Relaxed structures from a DFT study of interstitial O in CaF2 (Fm-3m)

They can include metastable forms and reference structures, such as a clean host or a free molecule. Learned potentials proposed many of the starting structures, and made any amorphous part.

A periodic cell (Ca20F40O, atomic moments summing to 1.7 μB), relaxed in r2SCAN with forces of up to 0.22 eV/Å left:
61
Lattice="-2.7192 5.4383 8.1575 8.1575 5.4383 2.7192 -8.1575 5.4383 -2.7192" pbc="T T T"
F -4.073 6.79 -1.351
F -4.069 4.066 -1.343
F -6.751 6.786 -1.313
Ca -2.727 2.695 0.005
Ca -5.415 5.414 0.022
Ca 0.026 5.406 0.018
Ca -2.706 8.135 0.009
Ca -0.026 10.85 -0.006
O 0.108 2.403 0.057
F -4.07 4.061 1.369
F -1.367 4.078 1.39
F 1.428 4.131 1.433
F 4.107 4.073 1.369
F -6.784 6.794 1.362
F -4.069 6.783 1.364
F -1.35 6.783 1.367
F 1.362 6.807 1.373
F 4.063 6.791 1.366
F -4.07 9.504 1.376
F -1.362 9.507 1.363
F 1.361 9.527 1.365
Ca -2.713 5.431 2.729
Ca 2.744 5.449 2.744
Ca -5.43 8.142 2.728
Ca 0.009 8.15 2.717
Ca 0.008 2.732 2.76
Ca -2.726 10.856 2.752
F -1.348 4.073 4.098
F 1.374 4.072 4.111
F -4.071 6.787 4.059
F -1.349 6.785 4.075
F 1.368 6.793 4.091
F 4.079 6.79 4.099
F -9.514 9.521 4.085
F -6.789 9.508 4.096
F -4.081 9.502 4.096
F -1.357 9.504 4.075
F 1.371 9.507 4.085
F -4.073 12.223 4.096
F -1.349 12.233 4.108
F 6.743 6.772 4.165
Ca 0.027 5.425 5.441
Ca -2.714 8.142 5.419
Ca 0.013 10.881 5.429
Ca 2.728 8.145 5.451
Ca -5.436 10.871 5.457
Ca -2.712 13.579 5.457
F -4.154 6.745 6.719
F -1.294 6.79 6.754
F 1.381 6.794 6.814
F -4.075 9.493 6.801
F -1.318 9.544 6.764
F 1.367 9.507 6.792
F 4.089 9.503 6.803
F -4.066 12.207 6.813
F -1.35 12.233 6.815
F 1.361 12.231 6.8
Ca 2.705 10.852 8.136
Ca 0.032 8.182 8.17
Ca -0.006 13.593 8.168
F 4.082 9.489 9.518
